Computed values

According to LDA, ordered Ge₁.₅Si₀.₅C in #156 has a volume of 15.0 Å³/atom.

At the vdW-DF2 level, zinc-blende GaSb in F-43m (+4.5% biaxial strain in the (001) plane) shows an energy relative to the unstrained cell of 20.32 meV/atom and a mean in-plane stress, positive in tension of 2.010 GPa.

At the WC level, TiNbMoSi6 in P2 shows a formation energy of -0.61 eV/atom.

At the PBE level, Fe₅CoSe₆ in #164 shows a magnetic moment of 1.06 μB/atom.

At the HSEsol level, TaVO4 in Pmn21 shows a magnetic moment of 0.33 μB/atom.

In the lab, unstrained NiMn (L1_0, P4/mmm) shows a Debye temperature of 422 K (calorimetric, low-temperature specific heat). At the SevenNet-0 (machine-learned potential) level, NiMn in #123 (using the IrMn cell parameters) shows an elastic constant C44 of 9.31 GPa, a Poisson's ratio (Hill average) of 0.440, a longitudinal speed of sound in a polycrystal of 4.001 km/s, a transverse speed of sound in a polycrystal of 1.307 km/s and an elastic Debye temperature of 188.5 K.

When unstrained MgF2 (P42/mnm) is measured, the band gap is 12.2 eV. According to GW (G₀W₀@PBE), rutile magnesium difluoride in #136 (under biaxial strain of -2% in the (001) plane) has a calculated smallest direct gap of 11.30 eV.

According to PBEsol, RuNiGeSi in #31 (-1% [100] uniaxial strain) has a volume of 13.2 Å³/atom.

At the PBE+D3(BJ) level, a two-dimensional structure of Cd₂AsCl shows a calculated band gap of 0.00 eV.

In experiments on unstrained CsO3Cl (R3m), the volume is 19.67 Å³/atom (298 K, diffraction). At the PET-OMAD-S+D3(BJ) (machine-learned potential) level, CsO₃Cl in #31 (under biaxial strain of +3% in the (100) plane) shows a volume of 18.9 Å³/atom.

According to GFN1-xTB (tight binding), Al₂GaP₃ in #9 (under biaxial strain of +1.5% in the (001) plane) has an energy relative to the unstrained cell of 4.386 meV/atom and a mean in-plane stress, positive in tension of 2.132 GPa.

At the PET-OMAD-S (machine-learned potential) level, InGaAlP₃ in #44 (under biaxial strain of +3% in the (001) plane) shows a volume of 22.5 Å³/atom.

At the PET-MAD-S 1.6+D3(BJ) (machine-learned potential) level, H (hydrogen) in #139 (-1.2% [001] uniaxial strain) shows a volume of 13.7 Å³/atom.

According to WC, KLiNb2O6 in R3 (remark: doubtful) has an electron effective mass of 2.46 m_e.

According to PBE, ScCo₃P₂ in #191 has a volume of 12.4 Å³/atom.

According to HSE06@PBE, InGa₃Te₂Se₂ in #156 (under biaxial strain of -1% in the (0001) plane) has a calculated band gap of 1.05 eV.

According to PET-MAD-S 1.6 (machine-learned potential), ScInAl2N4 in P3m1 (-0.75% biaxial strain in the (11-20) plane) has a volume of 12.5 Å³/atom.

According to PET-MAD-S 1.6 (machine-learned potential), NbB₂ (niobium diboride) in #191 (using the VB₂ cell parameters) has a bulk modulus of 545 GPa.

According to PBE+D3(BJ), ordered GaSe₀.₆₂₅S₀.₃₇₅ in #8 has a volume of 23.7 Å³/atom.

At the PET-OMAD-S (machine-learned potential) level, Cu₅AuSn₂ in #38 (under biaxial strain of -0.5% in the (010) plane) shows a volume of 14.7 Å³/atom.

At the SevenNet-l3i5 (machine-learned potential) level, Al2ScLuO6 in P3m1 shows a lowest optical phonon at the zone centre (negative if imaginary) of 42.65 cm⁻¹.

According to PBEsol, Zn₃AsSb in #221 has a lowest optical phonon at the zone centre (negative if imaginary) of -115.0 cm⁻¹.

At the PBE level, a two-dimensional structure of TiOCl (titanium(III) oxide chloride) (using the VOCl cell parameters) shows a work function of 4.98 eV.

At the PBEsol level, Li₃FeN₂ (lithium nitridoferrate(III)) in #72 (+1% [010] uniaxial strain) shows a longest distance from N to its first shell of neighbours of 2.149 Å and a mean transverse strain of -0.070 %.

According to rev-vdW-DF2, Cr2PBr2I in Pmm2 (spins alternating (010) planes) has a density of states within about 0.2 eV of the Fermi level of 0.435 states/eV per atom, a spin polarisation near the Fermi level of -15.06 %, a largest spin moment on one atom of 2.907 μB and an energy relative to the ferromagnetic start of 92.14 meV per Cr atom.

At the PET-OMat-S (machine-learned potential) level, SiGe in Pm shows a shear modulus (Hill average) of 52.16 GPa, a Young's modulus (Hill average) of 126.2 GPa, a Poisson's ratio (Hill average) of 0.210, a Vickers hardness (empirical estimate) of 7.877 GPa, a longitudinal speed of sound in a polycrystal of 6.107 km/s and a transverse speed of sound in a polycrystal of 3.701 km/s.

According to LDA, In3AlN4 in P3m1 (remark: doubtful: the gap is so narrow that the bands may be inverted) has a hole mass (harmonic mean over directions) of 0.121 m_e.

At the PBEsol level, NaGa₄ in #139 (under biaxial strain of -1.2% in the (001) plane) shows a density of states within about 0.2 eV of the Fermi level of 0.201 states/eV per atom, an energy relative to the unstrained cell of 1.832 meV/atom and a mean in-plane stress, positive in tension of -1.285 GPa.

According to PBE+D3(BJ), VSn₂S₃Se₃ in #156 (under biaxial strain of -3% in the (0001) plane) has a volume of 21.2 Å³/atom.

When PbSe (Fm-3m) is measured, the shear modulus is 25.3 GPa (300 K, ultrasonic pulse-echo), the Young's modulus is 66.9 GPa (clausthalite), the C11 is 123.7 GPa (rock salt, 298 K), the C12 is 19.7 GPa (rock salt, 77.4 K), the C44 is 15.9 GPa (rock salt, 298 K) and the Poisson's ratio is 0.29 (300 K, ultrasonic pulse-echo). According to SevenNet-0 (machine-learned potential), B1 lead(II) selenide has a shear modulus (Hill average) of 18.63 GPa, a Young's modulus (Hill average) of 48.59 GPa, an elastic constant C11 of 97.02 GPa, an elastic constant C12 of 13.48 GPa, an elastic constant C44 of 10.10 GPa and a Poisson's ratio (Hill average) of 0.304.

According to PBEsol, Ca₂AlNbO₆ in #123 has a volume of 11.5 Å³/atom.

At the PBEsol level, Zn₃InGaO₆ in #160 (+3.6% [1-100] uniaxial strain) shows a lattice constant c of 40.96 Å, a density of 6.061 g/cm³, a mean distance to the nearest neighbour of 1.971 Å, a shortest distance from Zn to its first shell of neighbours of 1.948 Å, a longest distance from Zn to its first shell of neighbours of 2.009 Å and a mean transverse strain of -1.236 %.